{"formula": "orthorhombic RuNiCu", "sg": "#44", "case": "+2.4% uniaxial strain along [010]", "xc": "optB88-vdW", "density of states within about 0.2 eV of the Fermi level [states/eV per atom]": 1.622, "mean Fermi velocity [10⁵ m/s]": 1.978, "energy relative to the unstrained cell [meV/atom]": 2.567, "uniaxial stress, positive in tension [GPa]": 2.426}
{"formula": "CsCl-type MgO", "xc": "TPSS", "hole mass (harmonic mean over directions) [m_e]": 1.146}
{"formula": "monoclinic PtPd2NiGe4", "sg": "#6", "case": "+3% uniaxial strain along [001]", "xc": "DFT-PBEsol", "density of states within about 0.2 eV of the Fermi level [states/eV per atom]": 0.314, "energy relative to the unstrained cell [meV/atom]": 4.793, "uniaxial stress, positive in tension [GPa]": 3.510}
{"formula": "tetragonal Fe2NiAl3", "sg": "#123", "case": "on the lattice of Fe2IrAl3", "xc": "PBEsol+SOC", "calculated band gap [eV]": 0.00}
{"formula": "monoclinic Cs2CaMn2Te4", "sg": "#12", "case": "+2.4% biaxial strain in the (010) plane, other dimensions held", "xc": "DFT-r2SCAN", "mean distance to the nearest neighbour [Å]": 3.042, "shortest distance from Te to its first shell of neighbours [Å]": 2.701, "longest distance from Te to its first shell of neighbours [Å]": 2.808}
{"formula": "FeCu2Au", "sg": "R-3m", "xc": "optPBE-vdW", "volume [Å³/atom]": 14.1}
{"formula": "orthorhombic Ta2Al3", "sg": "#63", "xc": "DFT-PBEsol", "density of states within about 0.2 eV of the Fermi level [states/eV per atom]": 0.580}
{"formula": "orthorhombic AgZn5", "sg": "#65", "case": "+1.2% biaxial strain in the (001) plane", "xc": "DFT-r2SCAN", "calculated band gap [eV]": 0.00}
{"formula": "orthorhombic PbRuO3", "sg": "#62", "xc": "DFT-PBEsol", "volume [Å³/atom]": 12.1}
{"formula": "monoclinic HfAl2F8", "sg": "#12", "case": "-1% biaxial strain in the (010) plane", "xc": "TM", "calculated smallest direct gap [eV]": 2.871}
{"formula": "orthorhombic BaNb2O6", "sg": "#51", "case": "-0.8% biaxial strain in the (010) plane", "experiment": "unstrained BaNb2O6 (C2221): band gap = 3.77 eV (powder, diffuse reflectance)", "xc": "EV93", "calculated smallest direct gap [eV]": 2.651}
{"formula": "rhombohedral CrCoF6", "sg": "#148", "xc": "DFT-HSE06", "magnetic moment [μB/atom]": 0.12}
{"formula": "tetragonal Sb2O2Te", "sg": "#139", "xc": "HSE12", "remark": "doubtful", "calculated smallest direct gap [eV]": 1.885}
{"formula": "hexagonal LaFe2Ge", "sg": "#194", "xc": "DFT-r2SCAN", "remark": "doubtful", "volume [Å³/atom]": 19.7}
{"formula": "triclinic BaSrAu2O8", "sg": "#1", "xc": "evGW0@PBEsol", "calculated band gap [eV]": 2.18}
{"formula": "hexagonal NaScSe2", "sg": "#194", "case": "on the lattice of NaScS2", "xc": "DFT-r2SCAN", "calculated smallest direct gap [eV]": 2.229}
{"formula": "Mn2Ag5Ga", "sg": "P2/m", "xc": "DFT-PBEsol", "magnetic moment [μB/atom]": 0.00}
{"formula": "InAl3PAs3", "sg": "P3m1", "xc": "DFT-r2SCAN", "shear modulus (Hill average) [GPa]": 40.65, "Young's modulus (Hill average) [GPa]": 103.1, "elastic constant C11 [GPa]": 132.4, "elastic constant C12 [GPa]": 49.89, "elastic constant C13 [GPa]": 35.81}
{"formula": "tetragonal PbGeP2", "sg": "#122", "case": "on the lattice of CdGeP2", "xc": "DFT-r2SCAN", "calculated band gap [eV]": 0.00}
{"formula": "Si4SO7", "sg": "R3", "xc": "HSE06+BSE", "refractive index at 589 nm with excitons": 2.183}
{"formula": "triclinic Hf4NbVSe6Te6", "sg": "#1", "xc": "rVV10", "spin polarisation near the Fermi level [%]": 30.93}
{"formula": "monoclinic ZrMoS4", "sg": "#12", "xc": "r2SCAN+rVV10", "remark": "doubtful: it includes the strain energy of another functional's geometry", "formation energy [eV/atom]": -1.21}
{"formula": "monoclinic Mg2Cd3SeTe4", "sg": "#8", "xc": "DFT-r2SCAN", "electron effective mass [m_e]": 0.15}
{"formula": "orthorhombic Br", "sg": "#69", "xc": "TASK", "calculated smallest direct gap [eV]": 1.379}
{"formula": "trigonal Mo2SSe2Te", "sg": "#156", "case": "+3% biaxial strain in the (0001) plane", "xc": "DFT-HSE06", "calculated band gap [eV]": 0.34}
{"formula": "orthorhombic GaBiS4", "sg": "#65", "xc": "MACE-MPA-0 (machine-learned potential)", "volume [Å³/atom]": 23.5}
{"formula": "CTe2", "sg": "P42/mnm", "case": "at 2 GPa", "xc": "HSE06+D3(BJ)", "calculated smallest direct gap [eV]": 1.583}
{"formula": "trigonal Rb2AgCrI6", "sg": "#164", "xc": "SevenNet-l3i5 (machine-learned potential)", "remark": "without LO-TO splitting", "highest zone-center phonon [cm-1]": 204}
{"formula": "hexagonal SrNiO3", "sg": "#186", "case": "-0.75% biaxial strain in the (11-20) plane", "xc": "DFT-PBEsol", "energy relative to the unstrained cell [meV/atom]": 0.995, "mean in-plane stress, positive in tension [GPa]": -1.501}
{"formula": "monoclinic Ag6AsPSe8", "sg": "#6", "xc": "evGW@r2SCAN", "remark": "doubtful: the cells may differ in a second way, such as a distortion that only some of them made, so their differences needn't come from the stated change", "calculated smallest direct gap [eV]": 1.302}
{"formula": "tetragonal BeHgSiSe4", "sg": "#82", "case": "on the lattice of BeHgGeSe4", "xc": "revM11", "calculated smallest direct gap [eV]": 6.397}
{"formula": "tetragonal Co2MnGa", "sg": "#123", "case": "P4/mmm order with 67% unlike pairs", "experiment": "Co2MnGa (Fm-3m): formation enthalpy = -120 kJ/mol (powder, 298 K, high-temperature direct synthesis calorimetry)", "xc": "PET-OMat-S (machine-learned potential)", "formation energy [eV/atom]": -0.21}